Computed values

GaAlO3 [R-3], uniaxial strain ∥ [11-20]: -2%
functional: MACE-MPA-0 (machine-learned potential)
total energy per atom referenced to zero strain: 3.729 meV per atom
axial stress under uniaxial loading (tensile positive): -6.356 GPa

EuNbF7 [P2_1/m]
functional: PBE+U
cell parameter a: 4.994 angstrom
b-axis length: 7.358 angstrom
length of lattice vector c: 6.850 angstrom
conventional unit-cell parameter β: 94.40 °

In3Al2P5 [R3m]
functional: PBE+D3(BJ)
average electron effective mass: 0.10 m0

PdMn [Pm-3m], under 10 GPa pressure
functional: DFT-PBEsol
cell parameter a: 3.013 angstrom
mass per unit volume: 9.794 g/cc
mean distance to the closest neighbouring atom: 2.610 angstrom
average distance from the Pd site to its 8 nearest neighbors: 2.610 angstrom
experiment: PdMn (Pm-3m) at ambient pressure: a = 3.15 Å (diffraction)

LaTiBiO6 [P312]
functional: DFT-PBE
frequency of the lowest Γ-point optical mode (negative values denote imaginary frequencies): 66.10 cm⁻¹
average high-frequency dielectric constant: 5.604
orientationally averaged refractive index in the long-wavelength limit: 2.367

SiGe [P3m1]
functional: PET-MAD-S 1.6 (machine-learned potential)
B0: 79 GPa

ordered Hf0.25Ti0.75O2 [C2/m]
functional: HSE06+D3(BJ)-ATM
calculated lowest direct bandgap: 3.439 eV

ordered HgS0.5Se0.5 [R3m]
functional: PET-OMat-S (machine-learned potential)
formation energy per atom: -0.15 eV/atom

scheelite calcium tungstate
functional: DFT-r2SCAN
frequency of the lowest Γ-point optical mode (negative values denote imaginary frequencies): 84.83 cm⁻¹

Zr2TaNbN4 [P2/m], under 8 GPa pressure
functional: MS2
calculated electronic band gap: 0.00 eV

WTi4C5 [R-3m]
functional: GFN1-xTB (tight binding)
cell volume per atom: 9.5 Å³ per atom

wurtzite ZnO [P63mc]
functional: DFT-PBEsol
average electron effective mass: 0.14 m0
experiment: electron mass = 0.28 m_e (hexagonal (C6v), single crystal)

NbTe2, sheet
functional: WC
remark: doubtful
electron work function: 4.66 eV

CdPSe3 [R-3], +1% biaxial strain in the (0001) plane
functional: PET-OMAD-S+D3(BJ) (machine-learned potential)
cell volume per atom: 22.7 Å³ per atom

cubic magnesium hexafluorozirconate, under 20 GPa pressure
functional: DFT-PBE
cell parameter a: 7.603 angstrom
mass per unit volume: 3.468 g/cc
mean distance to the closest neighbouring atom: 1.861 angstrom
shortest Mg nearest-neighbour distance: 1.848 angstrom
distance from magnesium to the furthest atom in its first coordination sphere: 1.848 angstrom
relative change in volume ΔV/V0: -15.92 %

hexagonal gallium nitride
functional: GW (G₀W₀@PBE)
calculated lowest direct bandgap: 2.544 eV
experiment: band gap = 3.5 eV (bulk)